DFT results

Within PBEsol, ordered Ta0.5Nb0.5Ru3 (P4/mmm) (under uniaxial strain of -0.75% in the [100] direction) is found to have a density of states within about 0.2 eV of the Fermi level of 1.133 states/eV per atom and a uniaxial stress, positive in tension of -1.716 GPa.
In3AlO6 (R3) (+1.2% biaxial strain in the (0001) plane) was studied in PBE, where its volume equals 12 Å³/atom.
Sn3Sb4 (P63/m) was studied in PET-MAD-S 1.6 (machine-learned potential), where its bulk modulus equals 14 GPa.
Within MACE-MPA-0 (machine-learned potential), ordered Ge0.5Si0.5S2 (I-4) is found to have a bulk modulus of 23 GPa.
Within r²SCAN, rutile TiO2 (P42/mnm) (-1.5% biaxial strain in the (100) plane) is found to have a calculated smallest direct gap of 2.315 eV. As measured, unstrained TiO2 (rutile, P42/mnm) has a smallest direct gap of 3.2 eV.
Sr2SnZrS2O4 (I4/m) was studied in AM05, where its mean electron mass equals 0.36 m_e.
Within GFN1-xTB (tight binding), cubic GaN ((110) plane strained biaxially by +2.4%, remaining dimensions unchanged) is found to have an energy relative to the unstrained cell of 10.32 meV/atom and a mean in-plane stress, positive in tension of 4.993 GPa.
Within r²SCAN, rocksalt ZrN (biaxially strained by +2.4% in the (001) plane) is found to have a volume of 13 Å³/atom. Measurements on unstrained ZrN (Fm-3m) find a volume of 11.99 Å³/atom (diffraction).
Within r²SCAN, Tc2Sr3O8 (R-3m) is found to have an energy of formation of -2.3 eV/atom.
HfO2 (P-3m1) was studied in HSE06, where its calculated smallest direct gap equals 6.519 eV. As measured, HfO2 (phase not stated) has a smallest direct gap of 5.9 eV.
Cd3Ni4Si3 (Pm) was studied in PBEsol, where its volume equals 14 Å³/atom.
Within HSE06, ordered W0.5Mo0.5O3 (P4mm) is found to have a calculated band gap of 1.2 eV.
Within PBEsol, ordered Zr0.5Ti0.5O2 (Cmmm) ([100], [010] shear strain component = +3%) is found to have a mean distance to the nearest neighbour of 1.987 Å, a shortest distance from Ti to its first shell of neighbours of 1.957 Å and a longest distance from Ti to its first shell of neighbours of 1.993 Å.
ordered Mg0.2Cd0.2Hg0.6Te (Imm2) was studied in PET-OMat-S (machine-learned potential), where its bulk modulus equals 33 GPa.
B4N3P (Pmm2) was studied in PBE+D3(BJ), where its lattice constant a equals 2.671 Å, its lattice constant b equals 6.612 Å, its lattice constant c equals 4.727 Å, its density equals 2.312 g/cm³ and its mean distance to the nearest neighbour equals 1.513 Å.
Within GW (G₀W₀@PBEsol), ordered AlP0.75As0.25 (P-4m2) is found to have a calculated band gap of 2.1 eV.
Within LDA, InAuPd2 (Fm-3m) (external pressure of 5 GPa) is found to have a lattice constant a of 6.287 Å, a density of 14.02 g/cm³, a mean distance to the nearest neighbour of 2.722 Å, a shortest distance from In to its first shell of neighbours of 2.722 Å, a longest distance from In to its first shell of neighbours of 2.722 Å and a change in volume of -2.523 %.
Ni3Pt2Fe3 (P4mm) (under uniaxial strain of -4.5% in the [110] direction) was studied in PBEsol, where its net moment equals 1.3 μB/atom.
Within LDA, PtK2SeS (Pmmm) (remark: without LO-TO splitting) is found to have a top optical phonon of 347 cm-1.
Within PBEsol, NbTaMgO6 (P-421m) (biaxially strained by -2.4% in the (001) plane) is found to have an energy relative to the unstrained cell of 14.30 meV/atom and a mean in-plane stress, positive in tension of -8.248 GPa.
Within PBE, rocksalt MoN is found to have a density of states within about 0.2 eV of the Fermi level of 0.858 states/eV per atom and a mean Fermi velocity of 5.973 10⁵ m/s.
FeP2 (Pnnm) (same cell size and shape as FeAs2) was studied in PBEsol (remark: doubtful: the gap is so narrow that the bands may be inverted), where its mean electron mass equals 1.44 m_e.
zincblende InP (F-43m) was studied in PBE, where its bulk modulus equals 59 GPa. In the lab, it shows a bulk modulus of 71 GPa (cubic).
FeSbI (Pmn21) was studied in PBEsol, where its shear modulus (Hill average) equals 61.76 GPa, its Young's modulus (Hill average) equals 149.1 GPa, its Poisson's ratio (Hill average) equals 0.207, its longitudinal speed of sound in a polycrystal equals 4.586 km/s and its transverse speed of sound in a polycrystal equals 2.787 km/s.